orthorhombic Ba4NI4F [I222, #23] by r²SCAN+rVV10 -> ΔH_f -2.2 eV/atom
trigonal MgSb2O6 [P-31m, #162] by DFT (r2SCAN) -> density 5.75 g cm⁻³, E_compound − E_competing phases 72 meV atom⁻¹, energy of cohesion 4.53 eV/atom; vs observed: MgSb2O6 (byströmite, P42/mnm): density 5.99 g/cm³ (calculated from X-ray cell)
trigonal EuZn2P2 [P-3m1, #164] by DFT (r2SCAN) -> average volume per atom 20 A^3/atom
tetragonal PaZrAs2 [P4/nmm, #129] by DFT (r2SCAN) -> magnetic moment 0.0 Bohr magnetons per atom
monoclinic TiO2 [P2_1/c, #14] by DFT (r2SCAN) -> calculated VBM–CBM gap 2.7 eV; vs observed: TiO2 (TiO2(B)): band gap 3.0 eV (n-type)
orthorhombic NaNbO3 [Pmc2_1, #26] by DFT (PBE) -> average volume per atom 12 A^3/atom; vs observed: volume 12.28 Å³/atom (diffraction)
tetragonal LiBiTe2 [I4_1/amd, #141] by HSE06 with spin-orbit coupling -> decrease in the HSE06 bandgap on including SOC 0.62 eV
Ni, NM calculation by r²SCAN+rVV10 -> density 9.48 g cm⁻³, energy of cohesion 4.79 eV/atom, D(E_F) 3.384 per eV per atom; vs observed: Ni (Fm-3m): cohesive energy 4.47 eV per atom (heat of sublimation); Ni (fcc, Fm-3m): density 8.8 g/cm³ (293 K)